Calculated properties

TlCuF3 (Pm-3m)
functional: r2SCAN
density: 7.891 g/cm³
mean distance to the nearest neighbour: 2.214 Å
lattice constant a: 4.089 Å
mean distance from the Cu site to its 6 nearest neighbours: 2.045 Å

ScBN2 (P21/m)
functional: r²SCAN+D3(BJ)
density: 3.535 g/cm³
mean distance to the nearest neighbour: 1.695 Å
lattice constant a: 5.270 Å
lattice constant b: 2.646 Å
lattice constant c: 5.667 Å
β of the conventional cell: 94.95 °

HfTiRuFe (P4mm)
functional: r2SCAN
density: 10.73 g/cm³
mean distance to the nearest neighbour: 2.650 Å
lattice constant a: 3.099 Å
lattice constant c: 6.179 Å
mean distance from the Fe site to its 14 nearest neighbours: 2.846 Å

Au5Li (P-62m)
functional: PBEsol
density: 16.70 g/cm³
mean distance to the nearest neighbour: 2.829 Å
lattice constant a: 4.919 Å
lattice constant c: 4.705 Å
mean distance from the Li site to its 12 nearest neighbours: 2.850 Å

Zr4Ti4CdAg3 (I4mm)
functional: r2SCAN
density: 7.082 g/cm³
mean distance to the nearest neighbour: 2.857 Å
lattice constant a: 4.955 Å
lattice constant c: 18.96 Å
mean distance from the Cd site to its 14 nearest neighbours: 3.153 Å

Cu2ZnSiS3Te (Amm2), Cm-ordered, unlike-pair fraction 42%
functional: PBEsol
density: 4.730 g/cm³
mean distance to the nearest neighbour: 2.267 Å
lattice constant a: 7.543 Å
lattice constant b: 7.694 Å
lattice constant c: 10.75 Å

MoAu3 (Pmmn)
functional: PBEsol
density: 17.24 g/cm³
mean distance to the nearest neighbour: 2.776 Å
lattice constant a: 4.649 Å
lattice constant b: 5.929 Å
lattice constant c: 4.799 Å
mean distance from the Au site to its 12 nearest neighbours: 2.864 Å

ScAgOSe (P4/nmm)
functional: PBEsol
density: 6.373 g/cm³
mean distance to the nearest neighbour: 2.407 Å
lattice constant a: 3.752 Å
lattice constant c: 9.175 Å
mean distance from the Sc site to its 4 nearest neighbours: 2.111 Å

Ta2PtSi2 (Immm)
functional: PBEsol
density: 13.60 g/cm³
mean distance to the nearest neighbour: 2.467 Å
lattice constant a: 3.771 Å
lattice constant b: 5.199 Å
lattice constant c: 7.639 Å
mean distance from the Ta site to its 15 nearest neighbours: 2.959 Å

MgZn4S3Se2 (Imm2)
functional: HSE06
density: 4.121 g/cm³
mean distance to the nearest neighbour: 2.394 Å
lattice constant a: 3.938 Å
lattice constant b: 3.949 Å
lattice constant c: 27.98 Å
mean distance from the Mg site to its 4 nearest neighbours: 2.492 Å

Cu4RuAl5 (P4/mmm)
functional: PBEsol
density: 6.270 g/cm³
mean distance to the nearest neighbour: 2.548 Å
lattice constant a: 3.023 Å
lattice constant c: 14.21 Å
mean distance from the Ru site to its 8 nearest neighbours: 2.541 Å

ZrMoGe4 (F222)
functional: r2SCAN
density: 7.935 g/cm³
mean distance to the nearest neighbour: 2.631 Å
lattice constant a: 5.028 Å
lattice constant b: 8.866 Å
lattice constant c: 8.970 Å
mean distance from the Zr site to its 10 nearest neighbours: 2.845 Å

Ti3Ag3Ni2 (R-3m)
functional: r2SCAN
density: 7.990 g/cm³
mean distance to the nearest neighbour: 2.772 Å
lattice constant a: 5.545 Å
lattice constant c: 13.69 Å
mean distance from the Ni site to its 12 nearest neighbours: 2.780 Å

H2InCl5 (P1)
functional: HSE06+D3
density: 2.277 g/cm³
mean distance to the nearest neighbour: 1.767 Å
lattice constant a: 5.417 Å
lattice constant b: 6.732 Å
lattice constant c: 6.897 Å
mean distance from the In site to its 4 nearest neighbours: 2.402 Å

CSe2 (P63/mmc), pressurized to 4 GPa
functional: r²SCAN+rVV10
density: 6.157 g/cm³
mean distance to the nearest neighbour: 2.284 Å
shortest distance from C to another atom: 2.284 Å

CoWF6 (R-3)
functional: r2SCAN
density: 5.590 g/cm³
mean distance to the nearest neighbour: 1.969 Å
lattice constant a: 5.085 Å
lattice constant c: 14.20 Å
mean distance from the W site to its 6 nearest neighbours: 1.960 Å

ZnLa2MnO6 (R-3)
functional: PBEsol
density: 7.073 g/cm³
mean distance to the nearest neighbour: 2.008 Å
lattice constant a: 5.532 Å
lattice constant c: 13.13 Å
mean distance from the Zn site to its 6 nearest neighbours: 2.052 Å

GdAgO2 (P63/mmc)
functional: PBEsol
density: 7.327 g/cm³
mean distance to the nearest neighbour: 2.095 Å
lattice constant a: 3.564 Å
lattice constant c: 12.24 Å
mean distance from the Ag site to its 2 nearest neighbours: 2.026 Å

Sr2CuF8 (C2/m)
functional: r2SCAN
density: 3.992 g/cm³
mean distance to the nearest neighbour: 2.033 Å
lattice constant a: 9.922 Å
lattice constant b: 7.503 Å
lattice constant c: 4.651 Å
β of the conventional cell: 110.1 °

Fe3As (Pm-3n)
functional: r2SCAN
density: 8.137 g/cm³
mean distance to the nearest neighbour: 2.381 Å
lattice constant a: 4.625 Å
shortest distance from Fe to another atom: 2.313 Å

Cu2AuAl (P4/mmm)
functional: r2SCAN
density: 10.65 g/cm³
mean distance to the nearest neighbour: 2.589 Å
lattice constant a: 3.127 Å
lattice constant c: 5.599 Å
mean distance from the Cu site to its 13 nearest neighbours: 2.764 Å

In5NAs4 (I4/mmm)
functional: r2SCAN
density: 6.933 g/cm³
mean distance to the nearest neighbour: 2.568 Å
lattice constant a: 3.922 Å
lattice constant c: 27.64 Å
mean distance from the N site to its 6 nearest neighbours: 2.583 Å

LaCo2Ge2 (I4/mmm)
functional: PBEsol
density: 8.071 g/cm³
mean distance to the nearest neighbour: 2.493 Å
lattice constant a: 4.007 Å
lattice constant c: 10.30 Å
mean distance from the La site to its 16 nearest neighbours: 3.210 Å
experiment: a = 4.11, c = 10.26 Å (powder X-ray diffraction)

TiCoNi2Ge2 (P4mm)
functional: r2SCAN
density: 7.704 g/cm³
mean distance to the nearest neighbour: 2.420 Å
lattice constant a: 3.621 Å
lattice constant c: 6.074 Å
mean distance from the Co site to its 13 nearest neighbours: 2.829 Å